## CsNa2Bi [Pmmn]
HSE06 results
formation energy: -0.4 eV/atom

## CuGeO3 [C2/m], sheet, 1 layer
rVV10 results
remark: not the ground state
formation energy: -1.2 eV/atom

## ScAgTe2O8 [Cmmm]
revTPSS results
remark: doubtful: it includes the strain energy of another functional's geometry
formation energy: -1.3 eV/atom

## SnGaPdSc3 [I4/mmm]
SevenNet-l3i5 (machine-learned potential) results
formation energy: -0.7 eV/atom

## ordered Hf0.5Ti0.5Se2 [Pc]
MS0 results
remark: doubtful: it includes the strain energy of another functional's geometry
formation energy: -1.1 eV/atom

## Mg4TeS3O16 [P-43m]
r2SCAN results
formation energy: -2.0 eV/atom

## Zn3HgS3Te [P3m1]
PET-OMat-S (machine-learned potential) results
formation energy: -0.5 eV/atom

## Ag2K2GeSe4 [Fddd]
PBEsol results
formation energy: -0.6 eV/atom

## SrPb2V2O8 [R-3m]
GAM results
formation energy: -2.0 eV/atom

## Rh2CaB2 [Fddd]
r2SCAN results
formation energy: -0.7 eV/atom

## MoTi2HfN4 [P-3m1]
HSE06 results
remark: doubtful: it includes the strain energy of another functional's geometry
formation energy: -1.2 eV/atom

## In2HgCu2S5 [Cm]
HSE06 results
remark: doubtful: it includes the strain energy of another functional's geometry
formation energy: -0.5 eV/atom

## InCuY [P-62m]
optB88-vdW results
remark: doubtful: it includes the strain energy of another functional's geometry
formation energy: -0.4 eV/atom

## LuNi [Pnma]
r2SCAN results
formation energy: -0.5 eV/atom
experiment: formation enthalpy = -95 kJ/mol (give or take 0.023, by high-temperature direct synthesis calorimetry)

## MoMgN2 [P63/mmc]
r2SCAN+D3(BJ) results
formation energy: -1.1 eV/atom

## ordered Ga0.5Al0.5Bi [R3m]
PBEsol results
formation energy: 0.1 eV/atom